tetragonal TaCrN2 in P4/mmm, AFM, alternating (110) planes by WC (remark: doubtful: it includes the strain energy of another functional's geometry) => energy relative to the ferromagnetic start -32.77 meV per Cr atom
hexagonal niobium(IV) carbide in P63/mmc by GGA-PBEsol => density of states within about 0.2 eV of the Fermi level 0.487 states/eV per atom, mean Fermi velocity 4.251 10⁵ m/s
hexagonal silver arsenide in P63/mmc by GGA-PBEsol => formation energy 0.1 eV/atom
monoclinic VCdGeO5 in C2/c by r²SCAN => magnetic moment 0.1 μB/atom
TaVN2 in P-6m2, P-6m2 order with 33% unlike pairs by optB88-vdW => formation energy -1.2 eV/atom
rhombohedral Si5C3Ge2 in R3m, 10 GPa by GGA-PBEsol (remark: doubtful: the k-mesh, or the interpolation on it, may be too coarse) => density of states within about 0.2 eV of the Fermi level 0.197 states/eV per atom
cubic ScCs3Cl6 in Fm-3m by AM05 => theoretical band gap 4.1 eV
rhombohedral InAuO2 in R-3m by WC => theoretical band gap 0.0 eV
monoclinic ZnHg4CdSe6 in Cm by PET-OMat-S (machine-learned potential) => lowest optical phonon at the zone centre (negative if imaginary) 23.44 cm⁻¹
ZrO2 in C2/m, on the lattice of TiO2 by PBEsol0 => theoretical smallest direct gap 6.200 eV [expt.: unstrained ZrO2 (monoclinic, P21/c): smallest direct gap 5.3 eV (electron energy loss spectroscopy)]
rhombohedral SnAl2PbO6 in R32 by MACE-MPA-0 (machine-learned potential) (remark: without LO-TO splitting) => highest zone-center phonon 726 cm-1
hexagonal MoTiS2Te2 in P-6m2, +1.5% equibiaxial strain in (0001), other strain components zero by PBE+D3(BJ) => density of states within about 0.2 eV of the Fermi level 0.642 states/eV per atom, spin polarisation near the Fermi level 35.26 %, largest spin moment on one atom 0.205 μB, energy relative to the unstrained cell 4.430 meV/atom, mean in-plane stress, positive in tension 2.387 GPa